Lattice constant a: theory against experiment

RuGa3 (P42/mnm). Calculations give 6.445 Å with PBEsol, 6.392 Å with LDA, 6.462 Å with HSE06 and 6.463 Å with r2SCAN. Experiment gives 6.473 Å (diffraction).

Ca2CuO2Br2 (I4/mmm). Calculations give 3.861 Å with PBE+D3(BJ). Experiment gives 3.875 Å (diffraction).

Hf4Ni4Si7 (I4/mmm). Calculations give 12.88 Å with PBE. In the lab it is 12.87 Å (Co4Zr4Ge7 type).

CsNaSe (P4/nmm). Calculations give 5.093 Å with PBEsol, 4.989 Å with r2SCAN and 5.03 Å with PBE. In the lab it is 4.99 Å (diffraction).

Rb2LiLuCl6 (Fm-3m). Calculations give 10.16 Å with PBEsol and 10.25 Å with r2SCAN. Experiment gives 10.269 Å (elpasolite (cubic K2NaAlF6 type), powder X-ray diffraction).

η-Hf3N2 (R-3m). Calculations give 3.199 Å with r2SCAN+D3(BJ), 3.209 Å with r2SCAN and 3.218 Å with PBE. Measurements give 3.206 Å (ε, X-ray powder diffraction).

Ruddlesden-Popper K3Zn2F7. Calculations give 4.05 Å with r2SCAN. Experiment gives 4.063 Å (diffraction).

tetragonal CsSnBr3. Calculations give 8.157 Å with r2SCAN and 8.208 Å with HSE06. Experiment gives 8.179 Å (270 K, synchrotron X-ray powder diffraction).